DFT results

## Bi3SbO2Te4 in Cm
BEEF-vdW results
average volume per atom: 30.9 Å^3/atom

## InGaAsSb in Pmm2
SG4 results
average volume per atom: 28.2 Å^3/atom

## ZnGaNO in Pca2_1
r2SCAN+rVV10 results
average volume per atom: 11.5 Å^3/atom

## In2Al2P3As in Fmm2
WC results
average volume per atom: 23.4 Å^3/atom

## YScZr in P3m1
r2SCAN meta-GGA results
average volume per atom: 26.6 Å^3/atom

## PdAuZn in Cm
r2SCAN+SOC results
average volume per atom: 15.2 Å^3/atom

## LiAgSc2Te4 in I-4
r2SCAN meta-GGA results
average volume per atom: 33.9 Å^3/atom

## scheelite lanthanum niobate
DFT (PBEsol) results
average volume per atom: 13.8 Å^3/atom
measured: LaNbO4 (C2/c): volume 13.95 Å³/atom (diffraction)

## Ce2O2S in P-3m1
DFT (PBEsol) results
average volume per atom: 17.6 Å^3/atom

## TiHfCu2Ge4 in P4mm
DFT (PBEsol) results
average volume per atom: 15.2 Å^3/atom

## scheelite-type strontium molybdate, biaxially strained by -0.75% in the (001) plane
PET-MAD-S 1.6 (machine-learned potential) results
average volume per atom: 14.5 Å^3/atom
measured: unstrained SrMoO4 (I41/a): volume 14.64 Å³/atom (298 K, diffraction)

## ZrVRu2 in Fm-3m
SCAN results
average volume per atom: 15.2 Å^3/atom

## TiHfN2 in R-3m
DFT (PBEsol) results
average volume per atom: 10.4 Å^3/atom

## V4Si3Ge in R3
HSE06 hybrid DFT results
average volume per atom: 13.2 Å^3/atom

## MgZnSe2 in R-3m, biaxially strained by -3.6% in the (10-10) plane
DFT-LDA results
average volume per atom: 18.2 Å^3/atom

## NaPdO6Br in P312
r2SCAN meta-GGA results
average volume per atom: 12.3 Å^3/atom

## SiO2 in Ibam, -3.6% biaxial strain in the (010) plane
r2SCAN+D4 results
average volume per atom: 11.9 Å^3/atom
measured: unstrained SiO2 (P3121): volume 12.58 Å³/atom (diffraction)

## RbYIn2F6 in R3, at 1.5 GPa
PET-OMat-S (machine-learned potential) results
average volume per atom: 20.3 Å^3/atom

## gallium monoxide in Immm, at 2 GPa
DFT (PBEsol) results
average volume per atom: 13.2 Å^3/atom

## Mg2TeS in Cm
HSE06+D3(BJ) results
average volume per atom: 25.5 Å^3/atom

## spinel MgV2O4 in Fd-3m, +1.6% uniaxial strain along [001]
r2SCAN meta-GGA results
remark: not the ground state
average volume per atom: 10.6 Å^3/atom
measured: unstrained MgV2O4 (Fd-3m): volume 10.66 Å³/atom (diffraction)

## Al5P3As2 in Imm2, at 4 GPa
GFN1-xTB (tight binding) results
average volume per atom: 20.4 Å^3/atom

## Mg2NiCu3 in R-3m
r2SCAN meta-GGA results
average volume per atom: 13.7 Å^3/atom

## Ni6Zn2N in Fm-3m
r2SCAN+rVV10 results
average volume per atom: 10.4 Å^3/atom

## BaMn2Bi2 in I4/mmm, at 2 GPa
MACE-MPA-0 (machine-learned potential) results
average volume per atom: 26.7 Å^3/atom

## gallium nitride, biaxially strained by +2% in the (10-10) plane
Tersoff (force field) results
average volume per atom: 11.7 Å^3/atom
measured: unstrained GaN (P63mc): volume 11.52 Å³/atom (diffraction)

## Ag2GaSn in P4/mmm
MACE-MPA-0 (machine-learned potential) results
average volume per atom: 20.4 Å^3/atom

## Nb4Rh4Sn3Sb in P-43m
optB88-vdW results
average volume per atom: 19.9 Å^3/atom

## Al4PAs3 in Pmm2, -3% uniaxial strain along [001]
PET-MAD-S 1.6 (machine-learned potential) results
average volume per atom: 22.1 Å^3/atom

## YZrAs2 in R-3m
DFT (PBEsol) results
average volume per atom: 21.5 Å^3/atom

## KIn2TaSe4 in I-42m
r2SCAN meta-GGA results
average volume per atom: 31.1 Å^3/atom

## α-Al4SiC4, biaxially strained by +1.5% in the (0001) plane
PET-OMAD-S (machine-learned potential) results
average volume per atom: 11.5 Å^3/atom
measured: unstrained Al4SiC4 (P63mc): volume 11.20 Å³/atom (298 K, diffraction)